First-principles data

## lead sesquioxide, (001)-oriented film, about 9 Å thick, with Ge for the outermost Pb
PBEsol results
VBM depth below vacuum: 5.63 eV

## Au1 Cu1 Pd4 (101) (P4/mmm), 10.7 Å film
PBEsol results
mean density of states in a window of roughly ±0.2 eV centred on EF: 1.360 states/eV per atom

## In1 La1 Pd1 Pt1 (P-6m2)
optB88-vdW results
mean density of states in a window of roughly ±0.2 eV centred on EF: 0.475 states/eV per atom

## MgPb2S2Se (P3m1)
HSE06 results
volume: 24.5 Å³ per atom

## chalcopyrite CuAlSe2 (I-42d)
HSE06 results
volume: 21.8 Å³ per atom
experimental value: volume = 21.54 Å³/atom (diffraction)

## Au2 Co1 Ni3 Pd1 (Imm2)
EAM (force field) results
volume: 13.4 Å³ per atom

## Cu1 In1 Rh1 Zr1 (F-43m)
r2SCAN results
mean density of states in a window of roughly ±0.2 eV centred on EF: 0.671 states/eV per atom
Fermi velocity averaged over the Fermi surface: 3.775 10⁵ m/s

## Cd1 K2 P2 Rb2 (R3m)
SCAN+rVV10 results
volume: 37.5 Å³ per atom

## Ge2 Mn1 (I4/mcm)
r²SCAN+rVV10 results
magnetic moment per atom: 0.69 μB/atom

## Au1 Ba2 P1 (110) (Fm-3m), 8.3 Å film
LDA results
remark: doubtful: it includes the strain energy of another functional's geometry
surface formation energy: 0.65 J m⁻²

## Na2AcYSe4 (P2/m), neutral Se vacancy (next to 2 Ac, 3 Na and 1 Y), 32-atom cell
r2SCAN results
avg. 1NN radial relaxation around the defect (+ outward, − inward): -0.001 Å
largest displacement of a host atom: 0.116 Å

## SrTiP2O8 (C2/c), Ge substituting for P, 1 in 8
revPBE0 results
calculated gap between the highest occupied and lowest unoccupied levels: 3.048 eV
M_tot per cell: 1 Bohr magnetons
highest spin moment of any atom: 0.795 Bohr magnetons